First-principles data

spinel Ni2GeO4, +3% [110] uniaxial strain by DFT-HSE06 → cell volume per atom 10.1 Å³/atom
HgBe3S4 [#215] by DFT-PBEsol → cell volume per atom 16.7 Å³/atom
Co8Ir [#139] by DFT-PBEsol → cell volume per atom 10.9 Å³/atom
Pt2Ni3Pb4 [P3m1] by SevenNet-0 (machine-learned potential) → cell volume per atom 19.8 Å³/atom
NbCl4 [#12] by r2SCAN+rVV10 → cell volume per atom 24.0 Å³/atom; vs experiment: volume 24.57 Å³/atom (diffraction)
AuNi6Pt [#123] by DFT-PBEsol → cell volume per atom 11.9 Å³/atom
AuScCa [#189] by DFT-PBEsol → cell volume per atom 23.8 Å³/atom
Mg3WN4 [C2/m] by DFT-PBEsol → cell volume per atom 12.0 Å³/atom
Ca3GeO [Imma], +1% uniaxial strain along [100] by DFT-PBEsol → cell volume per atom 20.5 Å³/atom; vs experiment: unstrained Ca3GeO (Pm-3m): volume 21.14 Å³/atom (diffraction)
BiSb3As4Te4 [#8] by r2SCAN+D3(BJ) → cell volume per atom 30.5 Å³/atom
Pt14NbTi [#2] by SevenNet-0 (machine-learned potential) → cell volume per atom 15.7 Å³/atom
wurtzite-stannite CdCu2GeS4, under biaxial strain of +1% in the (010) plane by DFT (LDA) → cell volume per atom 19.3 Å³/atom; vs experiment: unstrained CdCu2GeS4 (Pmn21): volume 19.85 Å³/atom (diffraction)